Simulation summary

HSE06 predicts that Pt2Mo-type VNi2 [Immm, #71] has a volume per atom of 11 Å^3/atom. Experiment gives it a volume of 11.57 Å³/atom (diffraction).